PBE+U predicts that BaFe2TiO6 (space group R3, no. 146) has a maximum spin magnetic moment on a single atom of 4.096 Bohr magnetons.
MACE-MPA-0 (machine-learned potential) predicts that YNi5 (space group P6/mmm) (+2% biaxial strain in the (0001) plane) has a mean atomic volume of 14 Å^3/atom. Measurements on unstrained YNi5 (P6/mmm) find a volume of 13.65 Å³/atom (diffraction).
AM05 gives ZrTiO4 (space group Pmma, no. 51) (-3% biaxial strain in the (001) plane) a mean atomic volume of 13 Å^3/atom.
HSE06@PBE gives Zn8S7Se (space group P3m1, no. 156) a theoretical smallest valence-to-conduction band gap at the same k-point of 2.729 eV.
r2SCAN+D3(BJ) predicts that Sn2SSe3 (space group P-3m1, no. 164) (+2% uniaxial strain along [1-100]) has an electron effective mass m* of 0.30 m_e.
PBEsol gives GeSi2N4 (space group P21/m) a direction-averaged hole mass mh (harmonic mean) of 1.112 m_e.
PBE+U gives SrNdCoO4 (space group Cmcm, no. 63) (remark: 4f levels left out) a theoretical lowest unoccupied minus highest occupied band energy on the Brillouin-zone sampling grid (can exceed the band gap, 0 if smaller than 0.1 eV) of 0.93 eV.
PBEsol predicts that ZrTi5 (space group P-6m2, no. 187) (at 10 GPa) has a relative change in volume ΔV/V0 of -7.346 %.
PET-OMAD-S (machine-learned potential) gives Ge15Si (space group P3m1, no. 156) (+1.2% biaxial strain in the (0001) plane) an elastic strain energy of 2.893 meV/atom and an avg. in-plane stress (+ = tension) of 1.657 GPa.
PBE predicts that RbKLa2S4 (space group C2/m, no. 12) has a mass density of 3.634 g/cm^3, an average nearest-neighbor distance ⟨dNN⟩ of 3.017 Å, a unit cell dimension a of 15.26 Å, a lattice constant b of 4.312 Å, a length of lattice vector c of 7.471 Å and a conventional unit-cell parameter β of 99.34 °.
PBE predicts that super-Cmcm InSb has a mean atomic volume of 30 Å^3/atom. Experiment gives InSb (F-43m) a volume of 33.85 Å³/atom (diffraction).
PBE gives GeSi5C6 (space group P3m1, no. 156) (on the lattice of SnSi5C6) a min. optical phonon freq. at Γ (imag. as negative) of 117.9 1/cm, a relative permittivity εr (electronic contribution, averaged over directions) of 7.464, a directionally averaged long-wavelength refractive index of 2.732 and a Δn (ne − no) of 0.061.
PET-OMat-S (machine-learned potential) gives GaGeN2 (space group P63/mmc) a heat of formation of 0.4 eV/atom.
r2SCAN gives Zn4S3Te (space group Cm) (-2% biaxial strain in the (001) plane) an elastic strain energy of 6.691 meV/atom and an avg. in-plane stress (+ = tension) of -2.435 GPa.
Stillinger-Weber (force field) gives Cd2SSe (space group R3m, no. 160) a mean atomic volume of 26 Å^3/atom.
LDA predicts that Ag3PS4 (space group Pmn21, no. 31) (+2.4% biaxial strain in the (001) plane) has an electron effective mass m* of 0.22 m_e.
PBE gives Li2ScYS4 (space group C2/m, no. 12) (on the lattice of Li2ScBiS4) an electron effective mass m* of 0.58 m_e.
LDA gives L12 ScGa3 (space group Pm-3m, no. 221) (remark: doubtful) an electronic density of states near the Fermi level (within about 0.2 eV) of 0.435 states/eV per atom and an average vF of 6.038 10⁵ m/s.
r2SCAN gives LuScSi2S7 (space group C2) (at 8 GPa) a unit cell dimension a of 8.171 Å, a lattice constant b of 9.987 Å, a length of lattice vector c of 5.518 Å, a mass density of 3.754 g/cm^3, an average nearest-neighbor distance ⟨dNN⟩ of 2.162 Å and a first-shell ⟨d⟩ at the S site of 2.091 Å.
PBE gives Si5C3 (space group P-43m, no. 215) (at 2 GPa) a theoretical energy gap of 0.0 eV.
r2SCAN gives a sheet of WAsBr (+1% biaxial strain in its plane) (remark: without LO-TO splitting) a highest Γ-point phonon frequency of 276 1/cm.
r2SCAN gives a sheet of MoSe2 (-2% biaxial strain in its plane) a theoretical energy gap of 1.7 eV.
PBEsol predicts that AlTaO4 (space group C2/m) (+3% shear strain between [010] and [001]) has a theoretical energy gap of 3.9 eV.
PET-OMat-S (machine-learned potential) gives Ga (space group I-43d, no. 220) (+1.6% uniaxial strain along [111]) an elastic strain energy of -2.041 meV/atom and a uniaxial stress σ (positive in tension) of -0.772 GPa.
revPBE+D3(BJ) gives GaAl3As4 (space group Cm, no. 8) (+4.5% shear strain between [001] and [010]) an electron effective mass m* of 0.14 m_e.
PBE gives ZrVW (space group Imma) a d_max from V to its first coordination shell of 2.662 Å.
PBEsol predicts that LiIr (space group P-6m2, no. 187) has a heat of formation of -0.2 eV/atom.
PBEsol predicts that Zr2HfCN2 (space group I4/mmm, no. 139) has an electronic DOS g(EF) of 0.267 states/eV per atom.
HSE06@PBE predicts that Ca2PbZrO6 (space group Fm-3m, no. 225) (on the lattice of Sr2PbZrO6) has a theoretical energy gap of 4.3 eV.
r2SCAN+D3(BJ) predicts that W2Nb2Se7Te (space group Pm, no. 6) (-3% biaxial strain in the (001) plane) (remark: doubtful: the cell's symmetry or starting geometry may have kept it from a lower structure) has an electronic density of states near the Fermi level (within about 0.4 eV) of 0.464 states/eV per atom.
PBEsol predicts that InAlAsSb (space group Pmm2, no. 25) has a heat of formation of 0.1 eV/atom.
PBEsol gives LaMg2 (space group P63/mmc, no. 194) (on the lattice of CaMg2) an electronic density of states near the Fermi level (within about 0.4 eV) of 1.105 states/eV per atom.